First-principles data

ordered In0.8Ga0.2As0.8Sb0.2 [Cm] by HSE -> calculated minimum vertical band gap 0.245 eV
BaTiO3 [C2/c], (001) surface, 8.9 Å film by GGA-PBEsol -> calculated minimum vertical band gap 3.805 eV [observed: bulk BaTiO3 (tetragonal, P4mm): smallest direct gap = 3.13 eV (single crystal, 298 K, from k^2 extrapolation, optical absorption edge)]
KLi2LuSb2(11-20) surface [P-3m1], 11.5 Å thick film by HSEsol -> calculated minimum vertical band gap 1.596 eV
ordered W0.5Mo0.5S2 [Cm] by MVS -> calculated minimum vertical band gap 1.774 eV [observed: W0.5Mo0.5S2 (alloy, P63/mmc): smallest direct gap = 1.92 eV (80 K, reflectance)]
CaBi2O4(001) surface [C2/m], 18.3 Å thick film by WC -> calculated minimum vertical band gap 2.123 eV
SrPtO3 [R-3], (11-20) surface, 11.1 Å film by HISS -> calculated minimum vertical band gap 3.029 eV
CdZn2Se2Te [P3m1] by HSE -> calculated minimum vertical band gap 1.448 eV, harmonic average of the effective mass of holes over crystal directions 0.271 m0
ScSb3Se4Te2 [Pm] by MVS -> calculated minimum vertical band gap 1.229 eV